At the LDA level, NaBr (space group Fm-3m) (on the lattice of AgBr) shows a calculated direct gap Eg,dir of 4.453 eV. In experiments on unstrained NaBr (Fm-3m), the band gap is 7.4 eV.
At the HSE06@PBE level, La3YO6 (space group Pm) (-0.5% biaxial strain in the (001) plane) shows a calculated direct gap Eg,dir of 5.733 eV.
According to HSE06@PBE, Ge2InSbTe5 (space group Cm, no. 8) (biaxially strained by +4.5% in the (100) plane, cell otherwise fixed) has a calculated direct gap Eg,dir of 0.624 eV.
According to HSE06@PBE, an atomically thin sheet of MoS2 has a calculated direct gap Eg,dir of 2.330 eV.
At the r²SCAN level, cubic BaZrO3 (space group Pm-3m, no. 221) (+0.75% [001] uniaxial strain) shows a calculated direct gap Eg,dir of 3.921 eV. Measurements on unstrained BaZrO3 (cubic perovskite, Pm-3m) find a smallest direct gap of 4.86 eV (UV-visible transmittance).
At the HSE06@PBE level, zinc-blende InP shows a calculated direct gap Eg,dir of 1.057 eV. In the lab, InP (F-43m) shows a band gap of 1.35 eV (cubic (-43m)).
According to B3LYP, In2PSb (space group P3m1, no. 156) (+1% [0001] uniaxial strain) (remark: doubtful: the k-mesh, or the interpolation on it, may be too coarse) has a calculated direct gap Eg,dir of 0.531 eV.
According to LDA, WSeS (space group P-6m2, no. 187) (under biaxial strain of -2.4% in the (0001) plane) has a calculated direct gap Eg,dir of 1.777 eV. Experiment gives WSeS (alloy, P63/mmc) an optical gap of 1.77 eV (1 layer, micro-photoluminescence peak).
At the HSE06@PBE level, GaSe (space group C2/m) shows a calculated direct gap Eg,dir of 2.166 eV. When GaSe (phase not stated) is measured, the smallest direct gap is 2.02 eV (single crystal, 298 K).
At the GGA-PBE level, LaTiSbO6 (space group P312, no. 149) shows a calculated direct gap Eg,dir of 2.990 eV.
According to HSE, SnSiO4 (space group P2) (-1.6% biaxial strain in the (100) plane) has a calculated direct gap Eg,dir of 4.005 eV.
At the r²SCAN level, LaLuO3 (space group P3m1, no. 156) (lattice parameters set to LaScO3 values) shows a calculated direct gap Eg,dir of 4.987 eV. When unstrained LaLuO3 (perovskite, Pnma) is measured, the optical gap is 5.6 eV.